DFT results

With SCAN, we obtain for beta-GeS2 (P21/c) an E_f of -0.38 eV atom⁻¹. In experiments on it, the formation enthalpy is -125 kJ/mol, or -0.431 eV per atom (at 298 K, by fluorine bomb calorimetry).
With r2SCAN0, we obtain for C15 ZrCr2 an E_f of 0.12 eV atom⁻¹.
With RPBE, we obtain for YbCl2 (Pbca, orthorhombic) an E_f of -2.18 eV atom⁻¹. As measured, YbCl2 (Pbca) has a formation enthalpy of -772 kJ/mol (orthorhombic).
With r2SCAN, we obtain for bismuthinite (Bi2S3) an E_f of -0.43 eV atom⁻¹. In experiments on it, the formation enthalpy is -143.1 kJ/mol (orthorhombic, 298 K).
Calculations on LaAgSb2 (P4/nmm) with BLYP yield an E_f of -0.67 eV atom⁻¹.
Calculations on L12-ordered Fe3Pt with HSEsol yield an E_f of -0.24 eV atom⁻¹.
Calculations on AuCu3-type YPt3 with PET-OMATPES (a learned potential that was trained on r2SCAN), at its own relaxed structure and not DFT's yield an E_f of -1.07 eV atom⁻¹. Experimentally, YPt3 (Pm-3m) has a formation enthalpy of -348 kJ/mol (give or take 0.021, by direct synthesis calorimetry).
With vdW-DF-cx, we obtain for tetragonal Fe2B an E_f of -0.35 eV atom⁻¹. Experiment gives it a formation enthalpy of -71.13 kJ/mol, or -0.2457 eV/atom (298 K).
With rev-vdW-DF2, we obtain for skutterudite LaRu4P12 an E_f of -0.72 eV atom⁻¹.
With SCAN, we obtain for ferroelectric LiNbO3 (R3c, rhombohedral) an E_f of -2.83 eV atom⁻¹. Experiment gives LiNbO3 (R3c) a formation enthalpy of -1342 kJ/mol (rhombohedral, powder, 298 K, oxide melt solution calorimetry with thermochemical cycle).
Calculations on Rb2In2(Te4O10)(TeO3)2 (P-1, triclinic) with MS2 yield an E_f of -1.33 eV atom⁻¹.
With r2SCANh, we obtain for NaVSi2O6 (C2/c, monoclinic) an E_f of -2.91 eV atom⁻¹.